Q: What does r2SCAN+U+rVV10 give for Ni5O8 (R-3m)?
A: The V/N is 10.1 A^3/atom.

Task: estimate the r²SCAN result for PrThCo4 (Pmmm).
Answer: V/N 19.0 A^3/atom

Q: What does r²SCAN give for kyawthuite (BiSbO4) (NM calculation)?
A: The V/N is 14.2 A^3/atom.
Experimentally, BiSbO4 (C2/c) has a volume of 12.86 Å³/atom (293 K, diffraction).

Q: What does r²SCAN give for BaPdIn6 (P4/mmm)?
A: The V/N is 26.6 A^3/atom.

Q: What does r²SCAN give for HfCuAl (Amm2)?
A: The V/N is 15.8 A^3/atom.

Q: What does r²SCAN give for Co4RuAl (C2/m)?
A: The V/N is 12.0 A^3/atom.

Task: estimate the r2SCAN+U result for pseudobrookite Fe2TiO5.
Answer: V/N 11.5 A^3/atom
Measurements on it find a volume of 11.32 Å³/atom (diffraction).

Task: estimate the r²SCAN result for HfMoN2 (P63/mmc).
Answer: V/N 10.9 A^3/atom

Q: What does r²SCAN give for ScNi12B6 (Cmc21)?
A: The V/N is 9.8 A^3/atom.

Q: What does r2SCAN+rVV10 give for RbCu3Te2 (C2/m)?
A: The V/N is 23.7 A^3/atom.

Q: What does r²SCAN give for V2Mo (Fmmm)?
A: The V/N is 14.0 A^3/atom.

Q: What does r²SCAN give for InAlO2 (R-3m)?
A: The V/N is 11.7 A^3/atom.